DFT results

With HSE06@PBE, we obtain for trigonal CdZnS<sub>2</sub> (P3m1) (-3.6% uniaxial strain along [0001]) a calculated smallest valence-to-conduction band gap at the same k-point of 2.581 eV.
Calculations on a 2D slab of SnZrF<sub>6</sub> (-0.5% biaxial strain in its plane) with HSE06@PBE yield a calculated smallest valence-to-conduction band gap at the same k-point of 6.480 eV.
With rev-vdW-DF2, we obtain for rhombohedral KLiTa<sub>2</sub>O<sub>6</sub> (R3) (-2.4% biaxial strain in the (0001) plane) a calculated smallest valence-to-conduction band gap at the same k-point of 2.996 eV.
Calculations on W4S3Se5 (Cm) (+0.75% biaxial strain in the (100) plane) with HSE06@PBE yield a calculated smallest valence-to-conduction band gap at the same k-point of 1.758 eV.
Calculations on cubic zinc oxide (F-43m) (+0.8% uniaxial strain along [111]) with HSE06@PBE yield a calculated smallest valence-to-conduction band gap at the same k-point of 2.339 eV. As measured, unstrained ZnO (zinc blende, F-43m) has a band gap of 3.27 eV.
Calculations on monoclinic In<sub>2</sub>GaAlO<sub>6</sub> (Cm) with PBE+D3(BJ) yield a calculated smallest valence-to-conduction band gap at the same k-point of 1.619 eV.
With DFT-HSE06, we obtain for monoclinic GeCdZn<sub>4</sub>O<sub>6</sub> (Cm) a calculated smallest valence-to-conduction band gap at the same k-point of 2.395 eV.
Calculations on TiZrO4 (Cmmm) with GW (G0W0@PBE) yield a calculated smallest valence-to-conduction band gap at the same k-point of 3.748 eV. Experimentally, TiZrO4 (alloy, Pbcn) has a band gap of 3.65 eV (diffuse reflectance at room temperature).
Calculations on trigonal GeBi<sub>4</sub>Te<sub>7</sub> (P-3m1) with LDA (VWN) yield a calculated smallest valence-to-conduction band gap at the same k-point of 0.356 eV. Experiment gives GeBi4Te7 (P-3m1) a band gap of 0.21 eV (powder, temperature dependence of resistivity in the intrinsic region).
With GW (G0W0@PBE), we obtain for gallium antimonide (at 3 GPa) a calculated smallest valence-to-conduction band gap at the same k-point of 1.055 eV. As measured, GaSb (F-43m) at ambient pressure has a band gap of 0.8 eV (80 K, optical absorption edge).
Calculations on a 2D slab of antimony telluride (-3% biaxial strain in its plane) with DFT-PBEsol yield a calculated smallest valence-to-conduction band gap at the same k-point of 0.868 eV.
With PBE0, we obtain for tetragonal Ga<sub>2</sub>PSb (P-4m2) (+1.5% biaxial strain in the (001) plane) a calculated smallest valence-to-conduction band gap at the same k-point of 1.545 eV.
With HSE06@PBE, we obtain for monoclinic Sn<sub>3</sub>GeSi<sub>2</sub>N<sub>8</sub> (Pm) (+1% biaxial strain in the (100) plane) a calculated smallest valence-to-conduction band gap at the same k-point of 2.246 eV.
Calculations on Ge4SSeTe2 (Pm) with HSE06@PBE yield a calculated smallest valence-to-conduction band gap at the same k-point of 0.864 eV.
Calculations on HgZn5Se3Te3 (P3m1) with r²SCAN+rVV10 (remark: doubtful: the gap is so narrow that the bands may be crossed or inverted) yield a calculated smallest valence-to-conduction band gap at the same k-point of 0.074 eV.
Calculations on monoclinic Pb<sub>5</sub>SnS<sub>4</sub>Se<sub>2</sub> (C2/m) (+3% uniaxial strain along [010]) with DFT-r2SCAN yield a calculated smallest valence-to-conduction band gap at the same k-point of 0.510 eV.
Calculations on a 2D sheet of Ga3TeSeS (+0.75% in-plane biaxial strain) with PBE0@PBE yield a calculated smallest valence-to-conduction band gap at the same k-point of 3.183 eV.
Calculations on bixbyite yttrium oxide (at 8 GPa) with DFT-PBEsol yield a calculated smallest valence-to-conduction band gap at the same k-point of 4.332 eV. In the lab, Y2O3 (cubic, Ia-3) at ambient pressure shows a band gap of 5.6 eV.
Calculations on trigonal InGa<sub>2</sub>ScN<sub>4</sub> (P3m1) with HSEsol yield a calculated smallest valence-to-conduction band gap at the same k-point of 2.199 eV.
Calculations on WMoO6 (P21/m) with HSE06@PBE yield a calculated smallest valence-to-conduction band gap at the same k-point of 1.774 eV.
Calculations on rhombohedral magnesium iodide (R-3m) with DFT (LDA) yield a calculated smallest valence-to-conduction band gap at the same k-point of 3.492 eV.
With DFT-r2SCAN, we obtain for trigonal In<sub>3</sub>GaP<sub>4</sub> (P3m1) (-1% uniaxial strain along [1-100]) a calculated smallest valence-to-conduction band gap at the same k-point of 0.748 eV. In experiments on In0.75Ga0.25P (P63mc), the band gap is 1.6 eV (nanostructure, 10 K, photoluminescence assigned to band-to-band emission).
Calculations on a sheet of InGaS2 with PBE+SOC yield a calculated smallest valence-to-conduction band gap at the same k-point of 2.202 eV.
Calculations on monoclinic MgZnO<sub>2</sub> (Cm) (+1% biaxial strain in the (010) plane) with HSE06@PBE yield a calculated smallest valence-to-conduction band gap at the same k-point of 3.510 eV. In experiments on MgZnO2 (alloy, P63mc), the band gap is 4.5 eV (film).